With DFT-PBE, we obtain for the potassium lanthanum zirconium oxide KLaZr₂O₆ in P4/mmm a lattice parameter a of 4.140 Å, a unit-cell parameter c of 8.375 Å, a ρ of 5.280 g/cm3 and a mean nearest-neighbour (NN) spacing of 2.239 Å.

Calculations on BiOF in Fddd with SevenNet-l3i5+D3(BJ) (machine-learned potential) yield an energy per atom referenced to the P4/nmm structure of 21.68 meV per atom.

With PBE+D3, we obtain for an ultrathin sheet of GaIn₃Te₂Se₂ (remark: doubtful) an EA of 4.3 eV.

Experimentally, unstrained MnFe2Al (Fm-3m) has a saturation moment per atom of 0.3425 μB (2 K, spontaneous magnetization). With DFT (LDA), we obtain for MnFe2Al in I4/mmm (+1.5% biaxial strain in the (100) plane, other dimensions held) a magnetic moment of 0.0 μB/atom.

Calculations on Mg₄S₃Te in P3m1 with HSE06@PBE yield a theoretical minimum direct band gap of 2.064 eV.

With PBE+D3(BJ), we obtain for ReSSe in P-6m2 an electronic density of states near the Fermi level (within about 0.2 eV) of 0.852 states/eV per atom, a Hill shear modulus of 31.13 GPa, a VRH Young's modulus of 72.70 GPa, an elastic constant C11 of 85.64 GPa, an elastic constant C12 of -8.62 GPa and an elastic constant C13 of 26.36 GPa.

In the lab, CdS (F-43m) shows a volume of 24.81 Å³/atom (diffraction). Calculations on zinc-blende CdS in F-43m with PBE+D3 yield an atomic volume of 25 Å^3/atom.

Calculations on Ti₂SiGe in Pmma (-1% biaxial strain in the (010) plane) with DFT (r2SCAN) yield a lattice parameter a of 6.313 Å, a unit-cell edge length b of 3.609 Å, a unit-cell parameter c of 6.104 Å, a ρ of 4.690 g/cm3, a mean nearest-neighbour (NN) spacing of 2.588 Å and a shortest Ge nearest-neighbour distance of 2.588 Å.

Calculations on the tantalum niobium oxide TaNb₃O₈ in Pmmm (+1.5% biaxial strain in the (001) plane, other dimensions held) with DFT (r2SCAN) yield a mean nearest-neighbour (NN) spacing of 2.034 Å, a shortest Ta nearest-neighbour distance of 1.998 Å and a largest Ta–ligand distance in the first coordination shell of 2.074 Å.

Experiment gives unstrained AlAsO4 (P3121) a volume of 13.66 Å³/atom (diffraction). Calculations on AlAsO4 in P3121 (+2% biaxial strain in the (0001) plane) with PET-OMat-S (machine-learned potential) yield an atomic volume of 15 Å^3/atom.

With r2SCAN+rVV10, we obtain for PtSn₂S₃Se₃ in Cm (+0.8% biaxial strain in the (001) plane) a largest Se–ligand distance in the first coordination shell of 2.699 Å and a (001) out-of-plane strain of -1.012 %.

With DFT-PBEsol, we obtain for Hf2TaC3 in I4/mmm an E_f of -0.9 eV per atom.

With DFT-PBE, we obtain for TiHfSiGe in Pm an atomic volume of 17 Å^3/atom.

With DFT-PBE, we obtain for ZrGe₃O₈ in C222 (-0.5% biaxial strain in the (001) plane) a lattice parameter a of 5.370 Å, a unit-cell edge length b of 9.659 Å, a unit-cell parameter c of 5.442 Å, a ρ of 5.143 g/cm3, a mean nearest-neighbour (NN) spacing of 1.929 Å and a shortest Ge nearest-neighbour distance of 1.895 Å.

Calculations on the cadmium zinc oxide CdZnO₂ in P3m1 (-1.5% biaxial strain in the (0001) plane) with SevenNet-0 (machine-learned potential) yield an atomic volume of 14 Å^3/atom.

Calculations on TaVS5 in Pm with DFT-PBEsol yield a first-shell ⟨d⟩ at the S site of 2.378 Å.

With DFT-PBEsol, we obtain for CsAu3Se2 in P-3m1 (on the lattice of CsAu3S2) an electron effective mass of 0.32 m₀.

Calculations on Co₂Ni intermetallic in Cm with DFT-PBEsol yield a theoretical electronic band gap of 0.0 eV.

Measurements on unstrained CsPbBr1.5Cl1.5 (alloy, Pnma) find a band gap of 2.6 eV (diffuse reflectance). Calculations on Pb₂Cs₂Cl₃Br₃ in Cm (+1.6% biaxial strain in the (100) plane) with HSE06@PBE yield a theoretical minimum direct band gap of 2.306 eV.

With DFT (r2SCAN), we obtain for the vanadium palladium germanide VPdGe in P4/nmm an E_f of -0.3 eV per atom.

With revTPSS, we obtain for Co₂PdNi₃ intermetallic in P3m1 (-4.5% biaxial strain in the (0001) plane) a magnetic moment of 0.9 μB/atom.

With GFN1-xTB (tight binding), we obtain for Sn₃Ge₃Si₂ in P3m1 a frequency of the lowest Γ-point optical mode (negative values denote imaginary frequencies) of 27.11 cm^-1.

Experimentally, CoCaO3 (cubic perovskite, Pm-3m) at ambient pressure has a = 3.734 Å. With DFT-PBEsol, we obtain for cubic CoCaO₃ (at 4 GPa) a lattice parameter a of 3.678 Å, a ρ of 4.907 g/cm3, a mean nearest-neighbour (NN) spacing of 1.991 Å, a shortest Ca nearest-neighbour distance of 2.600 Å, a largest Ca–ligand distance in the first coordination shell of 2.601 Å and a relative volume change of -2.090 %.

Calculations on Ni₂Pd₂GeSi in P6̄m2 with MACE-MPA-0 (machine-learned potential) yield an atomic volume of 13 Å^3/atom.

With Stillinger-Weber (force field), we obtain for Hg4Zn2Se3Te3 in Pm an atomic volume of 29 Å^3/atom.

With DFT-PBE, we obtain for Y3AlO6 in Cm (+2.4% biaxial strain in the (001) plane, other dimensions held) an electron effective mass of 0.46 m₀.

With MACE-MPA-0 (machine-learned potential), we obtain for the lead titanium tin oxide Pb₂TiSnO₆ in I4/m an atomic volume of 13 Å^3/atom.

With MACE-MPA-0 (machine-learned potential), we obtain for WMo₇ intermetallic in P2/m (remark: without LO-TO splitting) a top zone-centre optical mode of 236 cm^-1.

Calculations on VFeNiSi in I-4m2 (at 16 GPa) with PW91 yield an electronic density of states near the Fermi level (within about 0.4 eV) of 1.002 states/eV per atom and a maximum local spin moment of 0.904 μ_B.

With DFT-PBE, we obtain for AlIn₂AsSb₂ in Imm2 (-4.5% biaxial strain in the (001) plane, other dimensions held) an energy relative to the unstrained structure of 45.05 meV per atom and a mean in-plane normal stress in the tension-positive convention of -5.564 GPa.

Calculations on the gallium aluminum arsenide Ga₂AlAs₃ in Cm with MACE-MPA-0 (machine-learned potential) yield a bulk elastic modulus of 72 GPa.

Calculations on Cd₃S₂Se in P3m1 (-3% biaxial strain in the (0001) plane, other dimensions held) with PET-MAD-S 1.6+D3(BJ) (machine-learned potential) yield a frequency of the lowest Γ-point optical mode (negative values denote imaginary frequencies) of 21.74 cm^-1.